| Formula | Symmetry | System | experiment | Functional | Remark | Result |
|---|---|---|---|---|---|---|
| tetragonal Y2ScInN4 (100) surface | I4/mmm | t_film = 11.9 Å | - | DFT (PBE) | - | average nearest-neighbour interatomic distance 2.286 Å; slab thickness between the outermost nuclei 9.586 Å; minimum distance between any two atoms 2.167 Å |
| trigonal InGaSeS | P3m1 | - | - | DFT-LDA | - | volume 24 Å³/atom |
| KBBF (KBe2BO3F2) | R32 | substitutional Si on the B site (SiB), 1/4 substitution | undoped KBe2BO3F2 (R32): optical gap = 8.45 eV (UV absorption edge) | HSE06@PBE | - | calculated largest eigenvalue gap in the neighborhood of the Fermi level 3.056 eV; calculated highest occupied to lowest unoccupied eigenvalue gap 3.014 eV; total spin magnetic moment of the cell 1 μB; largest local spin magnetic moment μ_spin 0.264 μB |
| orthorhombic CaHfSi2 (010) surface | Amm2 | t_film = 4.0 Å | - | rVV10 | - | N(EF) 0.879 states/eV per atom |
| Mg3NF3 | Pm-3m | neutral N vacancy, 28-atom cell | - | PBE+D3(BJ) | doubtful | total spin magnetic moment of the cell 0.491 μB; largest local spin magnetic moment μ_spin 0.093 μB |
| HfZrTi2Mo2N6 | Pm | - | - | r2SCAN meta-GGA | - | ρ_calc 8.383 g/cc; average nearest-neighbour interatomic distance 2.113 Å; unit cell dimension a 5.418 Å; b 3.068 Å; unit-cell parameter c 7.646 Å; ∠(a, c) of the conventional cell 91.21 deg |
| tetragonal PbSnO2 | P4mm | nanosheet, 2L | - | DFT-LDA | - | cleavage energy Ecl 0.7 J/m^2 |
| FeB | - | (001)-cut slab, ca. 7 Å thick, outermost boron exchanged for aluminum | - | RPBE | - | calculated bandgap 0.0 eV |
| monoclinic SrGa2Al2 | C2/m | substitutional La on the Sr site (LaSr), doped with 25% lanthanum | - | DFT (PBEsol) | - | density of states N(E) averaged over approximately EF ± 0.4 eV 0.307 states/eV per atom |
| monoclinic PTaO2Se2 | Pm | - | - | PBE0@PBE | - | calculated bandgap 3.1 eV |
| rhombohedral Ge3Si3N8 | R-3m | neutral Si vacancy defect (VSi) (6-fold site), periodic cell with 28 atoms | - | PBE+D3(BJ) | - | total spin magnetic moment of the cell 3.933 μB; largest local spin magnetic moment μ_spin 0.196 μB |
| zincite (ZnO) | - | (10-10) surface plane, t_film = 5.7 Å | ionisation energy = 7.82 eV ((10-10) face) | DFT (PBE) | - | VBM depth below vacuum 5.8 eV |
| Ni3O4 | I41/amd | Cl substituting for O, 1 in 16 | - | r2SCAN meta-GGA | - | density of states N(E) averaged over approximately EF ± 0.4 eV 0.428 states/eV per atom; spin polarisation in the vicinity of the Fermi level 58.04 %; total spin magnetic moment of the cell 9.974 μB; largest local spin magnetic moment μ_spin 1.662 μB |
| Nb2C | P-3m1 | (11-20) surface, 4.7 Å film | - | DFT (PBE) | - | density of states N(E) averaged over approximately EF ± 0.2 eV 0.871 states/eV per atom |
| tetragonal In3P2As (100) surface | I4/mmm | t_film = 3.9 Å | - | DFT (PBEsol) | - | surface energy σ 0.6 J/m^2 |
| tetragonal Cd3SSe2 (100) surface | I-4m2 | t_film = 8.6 Å | - | r2SCAN meta-GGA | - | surface energy σ 0.4 J/m^2 |
| orthorhombic Zn2NCl (100) surface | Pna21 | t_film = 9.1 Å | - | DFT (PBEsol) | - | surface energy σ 0.7 J/m^2 |
| orthorhombic HfTiGe2Si2 | F222 | substitutional Sc on the Hf site (ScHf), doped with 12.5% scandium | - | r2SCAN+D3(BJ)-ATM | - | density of states N(E) averaged over approximately EF ± 0.4 eV 0.322 states/eV per atom |
| monoclinic InGaAl2O6 | Cm | - | - | DFT (PBEsol) | - | hole effective mass (harmonic mean over directions) 2.636 m₀; G_VRH 67.72 GPa; Hill Young's modulus EH 178.2 GPa; isotropic Poisson ratio (VRH) 0.316; isotropic aggregate VP 7.000 km s⁻¹; transverse wave speed cT in a polycrystalline solid 3.634 km s⁻¹ |
| rock-salt YS | Fm-3m | (001) surface, 21.8 Å film | - | r2SCAN meta-GGA | - | surface energy σ 0.7 J/m^2 |
| tetragonal NaGa4 | I4/mmm | - | a = 4.226, c = 11.263 Å | DFT (PBEsol) | - | unit cell dimension a 4.215 Å |
| trigonal GaB5N5P | P3m1 | neutral B vacancy defect (VB) (site 1 of 5), periodic cell with 48 atoms | - | DFT (PBE) | - | density of states N(E) averaged over approximately EF ± 0.4 eV 0.041 states/eV per atom |
| rhombohedral YLuSc2O6 | R3 | - | - | MACE-MPA-0 (machine-learned potential) | - | elastic tensor component C44 76.84 GPa; isotropic Poisson ratio (VRH) 0.291; isotropic aggregate VP 6.720 km s⁻¹; transverse wave speed cT in a polycrystalline solid 3.648 km s⁻¹; Debye characteristic temperature from elastic data 514.1 K |
| 2H-MoS2 | P63/mmc | substitutional Fe on the Mo site (FeMo), 1/8 substitution | - | rVV10 | - | energy of substitution 2.7 eV |